First-principles data

Ca₂MgScAlSiO₈ (space group P2₁/m, monoclinic) was studied in r2SCAN, where its mean atomic volume equals 12.6 A^3/atom.

garnet Li₃Y₃Te₂O₁₂ was studied in r2SCAN, where its rigidity modulus equals 78 GPa and its E-modulus equals 195 GPa.

The (0001) surface of Ba3V2O8 (space group R-3m) was studied in the study of adsorption in HSE06 (starting from r2SCAN's structures), where its adsorption energy E_ads of H₂O calculated with the HSE06 hybrid functional equals -0.69 eV.

NiIrP (space group P4/nmm) was studied in r2SCAN, where its theoretical density equals 11.87 g/cm³, its E_compound − E_competing phases equals 26 meV/atom, its atomization energy per atom equals 5.53 eV per atom and its electronic density of states at the Fermi level N(EF) equals 0.35 per eV per atom.

CsZnPH₄Br₄ (space group P2₁/c, monoclinic) was studied in a hybrid's calculation of manganese's light (HSE06 ΔSCF on r2SCAN+U's structure, scaled to measurement), where its photon energy of Mn(II) emission equals 2.27 eV.

Within HSE06 (on a learned potential's structures, which DFT didn't relax again where its forces were small, with any size correction from that potential's own relaxations, and in HSE06's lattice), Li23N8H (space group P3m1) (ion: Li, by: vacancy, directions: 3) is found to have a V_Li diffusion barrier E_mig for transport in all three directions at the HSE06 level of 0.27 eV.

NaTi₆O₁₂ (space group C2/m, monoclinic) was studied in r2SCAN, where its rigidity modulus equals 60 GPa and its E-modulus equals 159 GPa.

Within r2SCAN+rVV10, In₃SnTe₃I₂ (space group P3m1, trigonal) is found to have a bulk modulus of 20 GPa.

Li₈Sr₈Mg₂Ga₈Al₁₃SiN₃₁ (space group P1, triclinic) was studied in r2SCAN, where its E-modulus equals 203 GPa.

Fe₇N₂ (space group C222₁, orthorhombic) was studied in r2SCAN, where its calculated energy band gap equals 0.00 eV.

Within r2SCAN, Ti₃Ge (space group I4̄, tetragonal) (remark: the magnetic order is undecided) is found to have a largest site-resolved magnetic moment of 0.39 Bohr magnetons, a saturation magnetization of 0.00 T, a spin polarization ratio at the Fermi energy (absolute value) of 0.00 % and an energetic preference for ferromagnetism over the lowest-lying alternative ordering of -3 meV per magnetic atom.

Within r2SCAN, Sc₂Ni₂Sn (space group P4/mbm, tetragonal) is found to have a bulk modulus of 112 GPa.